Simulation summary

Within r2SCAN meta-GGA, the (102) face of tetragonal LaNi<sub>2</sub>P<sub>2</sub> in I4/mmm, tetragonal (spin-restricted) is found to have a surface energy σ of 1.02 J/m2.
Within r²SCAN+rVV10, monoclinic PbSe<sub>3</sub> in P2<sub>1</sub>/m, monoclinic is found to have a calculated E<sub>gap</sub> of 0.30 eV.
Within r2SCAN meta-GGA, V3Ga2N in P4132 is found to have a compression modulus of 215 GPa.
Within PET-MAD, Zr4MoC5 in R-3m (temperature: 1600) is found to have a difference between the highest and lowest coefficients of linear thermal expansion along the lattice axes over 300–1600 K, from molecular dynamics with a universal machine-learning interatomic potential of 0.7 ppm/°C.
Within r2SCAN meta-GGA, the (21-30) face of hexagonal YPt<sub>2</sub>Zn<sub>3</sub> in P6/mmm, hexagonal is found to have a surface energy σ of 1.45 J/m2.
tetragonal CuIn<sub>3</sub>P<sub>2</sub>Te<sub>2</sub> in P-4m2, tetragonal was studied in r²SCAN with spin-orbit coupling, where its Rashba-like share of the spin pattern at the bottom of the conduction band (r2SCAN meta-GGA) equals 0.00 % and its r2SCAN VBM valley splitting equals 0.000 meV.
The (21-30) face of hexagonal CoAs in P6<sub>3</sub>/mmc, hexagonal was studied in r²SCAN+rVV10, where its WF equals 4.98 eV.
hexagonal GdFeNi<sub>4</sub> in P-6m2, hexagonal was studied in r2SCAN meta-GGA, where its calculated E<sub>gap</sub> equals 0.00 eV.
The (10-10) face of hexagonal BaAg<sub>5</sub> in P6/mmm, hexagonal was studied in r2SCAN meta-GGA, where its r²SCAN adsorption energy E<sub>ads</sub> of molecularly adsorbed N<sub>2</sub> equals -0.16 eV.
The point defect B<sub>i</sub> in rhombohedral Ti<sub>2</sub>In<sub>2</sub>N in R-3m, rhombohedral was studied in r2SCAN meta-GGA, where its E<sub>b</sub> of one added B atom equals -1.60 eV, its volume change on inserting one B atom equals 2.7 Å3 and its change in total magnetic moment of the cell on adding one B atom equals 0.00 Bohr magnetons.
Within r2SCAN meta-GGA, pyrochlore Bi<sub>2</sub>Sn<sub>2</sub>O<sub>7</sub> in Fd-3m, cubic is found to have an atomic volume of 13.6 A^3/atom.
triclinic Sr<sub>6</sub>BeSi<sub>6</sub>O<sub>18</sub> in P1, triclinic was studied in r2SCAN meta-GGA, where its calculated E<sub>gap</sub> equals 3.30 eV.
trigonal K<sub>2</sub>SnSb<sub>2</sub>Se<sub>6</sub> in P-3, trigonal was studied in r²SCAN+rVV10, where its compression modulus equals 27 GPa.
tetragonal BaMnPF in P4/nmm, tetragonal was studied in r²SCAN+rVV10, where its maximum on-site magnetic moment equals 3.82 Bohr magnetons, its μ<sub>0M</sub> equals 0.00 T and its energy change from FM to the most stable non-FM ordering equals -515 meV per magnetic atom.
Within r2SCAN meta-GGA, orthorhombic ErTi<sub>4</sub>N<sub>6</sub> in Cmcm, orthorhombic is found to have an enthalpy of formation of -1.86 eV/atom.
Within G0W0@r²SCAN, monoclinic PrSbO<sub>4</sub> in P2<sub>1</sub>/c, monoclinic (remark: 4f levels left out) is found to have a calculated E<sub>g</sub>^QP (G₀W₀) of 4.60 eV.
Experimentally, BaHgSe2 (Pmc21) has a band gap of 1.56 eV (optical diffuse reflectance spectroscopy). orthorhombic BaHgSe<sub>2</sub> in Pmc2<sub>1</sub>, orthorhombic was studied in an optimally tuned hybrid with spin-orbit coupling, where its calculated E<sub>gap</sub> equals 1.83 eV.
tetragonal NbCd<sub>8</sub>Zn<sub>7</sub>Si<sub>16</sub>P<sub>32</sub> in I-4, tetragonal was studied in r2SCAN meta-GGA, where its volumetric mass density equals 3.72 g/cm3, its energy relative to competing phases equals 57 meV atom⁻¹ and its atomization energy per atom equals 3.56 eV/atom.
triclinic Pb<sub>16</sub>CuZr<sub>12</sub>Ti<sub>3</sub>O<sub>48</sub> in P1, triclinic was studied in r2SCAN meta-GGA (remark: the magnetic order is undecided), where its magnetic moment equals 0.03 μB/atom.
Al2CS in I-42d was studied in r²SCANh, where its calculated E<sub>gap</sub> equals 2.62 eV.
Within r2SCAN meta-GGA, tetragonal Ni<sub>7</sub>GaAs<sub>2</sub> in I4/mmm, tetragonal is found to have a G of 69 GPa and a Young modulus of 183 GPa.
orthorhombic LaIn<sub>4</sub> in Imma, orthorhombic was studied in r²SCAN+rVV10, where its enthalpy of formation equals -0.49 eV/atom.
Within RPBE, the (100) face of cubic Ni<sub>3</sub>CuO in Pm-3m, cubic is found to have a RPBE ΔE<sub>ads</sub>(*N) of -0.17 eV.
Cs8NiAu8I15Br8 in P1 was studied in r²SCAN+rVV10 (remark: the magnetic order is undecided), where its maximum on-site magnetic moment equals 1.35 Bohr magnetons, its μ<sub>0M</sub> equals 0.01 T, its unsigned degree of spin polarisation at E<sub>F</sub> equals 53 % and its energy change from FM to the most stable non-FM ordering equals -4 meV per magnetic atom.
cubic V<sub>2</sub>MnCo<sub>3</sub>Ga<sub>2</sub> in Pn-3m, cubic was studied in r2SCAN meta-GGA, where its G equals 107 GPa and its Young modulus equals 267 GPa.
Within r2SCAN meta-GGA, Rh2Sn in Pnma (remark: the magnetic order is undecided) is found to have a magnetic moment of 0.11 μB/atom.
Within r2SCAN meta-GGA, cubic AlCr<sub>4</sub>Te<sub>8</sub> in F-43m, cubic is found to have a volumetric mass density of 5.75 g/cm3, an energy relative to competing phases of 13 meV atom⁻¹, an atomization energy per atom of 3.20 eV/atom and an electronic density of states at the Fermi level N(E<sub>F</sub>) of 0.40 per eV per atom.
monoclinic BiScO<sub>4</sub> in P2/c, monoclinic was studied in HSE06 hybrid DFT, where its calculated E<sub>g</sub>^dir equals 2.82 eV, its calculated energy gap including spin-orbit interaction equals 2.83 eV and its volumetric mass density equals 7.04 g/cm3.
Within r²SCAN+rVV10, ikunolite (Bi<sub>4</sub>S<sub>3</sub>) is found to have an enthalpy of formation of -0.28 eV/atom.
tetragonal KCd<sub>2</sub>Ge<sub>2</sub> in I4/mmm, tetragonal was studied in r2SCAN meta-GGA, where its enthalpy of formation equals -0.14 eV/atom.
In the lab, LuVO4 (I41/amd) shows a band gap of 3.8 eV (single crystal). scheelite-type LuVO<sub>4</sub> in I4<sub>1</sub>/a, tetragonal was studied in HSE06 hybrid DFT, where its calculated E<sub>g</sub>^dir equals 4.18 eV.
orthorhombic La<sub>2</sub>SnAs in Cmcm, orthorhombic was studied in r²SCAN+rVV10, where its volumetric mass density equals 6.35 g/cm3, its energy relative to competing phases equals 20 meV atom⁻¹, its atomization energy per atom equals 5.11 eV/atom and its electronic density of states at the Fermi level N(E<sub>F</sub>) equals 0.50 per eV per atom.